When carbon ditelluride (CTe2) (Cmce, No. 64) is calculated with HSE06+D3, the atomic volume is 37 Å^3/atom.
We ran DFT-HSE06 on manganese(II) hexafluorotitanate (MnTiF6) (P-1, No. 2) and found that its atomic volume is 16 Å^3/atom.
Experimentally, PbTe (Fm-3m) has a volume of 33.36 Å³/atom (120 K, diffraction). We ran DFT-PBEsol on CsCl-type lead(II) telluride and found that its atomic volume is 30 Å^3/atom.
We ran DFT-PBEsol on YTiNO2 (I2_12_12_1, No. 24) and found that its atomic volume is 11 Å^3/atom.
We ran DFT-r2SCAN on LiTiPtGa (P-43m, No. 215) and found that its atomic volume is 15 Å^3/atom.
When BaSrRu2O6 (P6_3/mmc, No. 194) (at a pressure of 4 GPa) is calculated with PET-OMAD-S (machine-learned potential), the atomic volume is 12 Å^3/atom.
Experimentally, unstrained CuWO4 (P-1) has a volume of 11.10 Å³/atom (diffraction). When triclinic CuWO4 (P-1) (+1% uniaxial strain along [001]) is calculated with DFT-PBEsol, the atomic volume is 11 Å^3/atom.
When Ag3Ga2FeSeS5 (P1) is calculated with PET-OMat-S (machine-learned potential), the atomic volume is 22 Å^3/atom.
We ran DFT-r2SCAN on Pb4CdTe5 (C2/m, No. 12) (at a pressure of 3 GPa) and found that its atomic volume is 32 Å^3/atom.
When LaPtGaSi (Cmcm, No. 63) is calculated with DFT-HSE06, the atomic volume is 20 Å^3/atom.
When ordered PbS0.5Te0.5 (C2/m, No. 12) is calculated with DFT-r2SCAN, the atomic volume is 31 Å^3/atom.
We ran GFN1-xTB (tight binding) on ordered PbS0.25Te0.75 (R-3m, No. 166) (biaxially strained by -3% in the (0001) plane) and found that its atomic volume is 28 Å^3/atom.
We ran DFT-PBEsol on CaScMg4Cu4 (P-1, No. 2) and found that its atomic volume is 19 Å^3/atom.
When K2CaBr4 (I4/mmm, No. 139) is calculated with PET-MAD-S 1.6+D3(BJ) (machine-learned potential), the atomic volume is 37 Å^3/atom.
We ran PET-OMAD-S (machine-learned potential) on Cu2HgSnS4 (I-42m, No. 121) (at a pressure of 2 GPa) and found that its atomic volume is 20 Å^3/atom.
Experiment gives InN (P63mc) a volume of 15.39 Å³/atom (diffraction). When indium(III) nitride (InN) (P4_2/mnm, No. 136) is calculated with DFT-r2SCAN, the atomic volume is 16 Å^3/atom.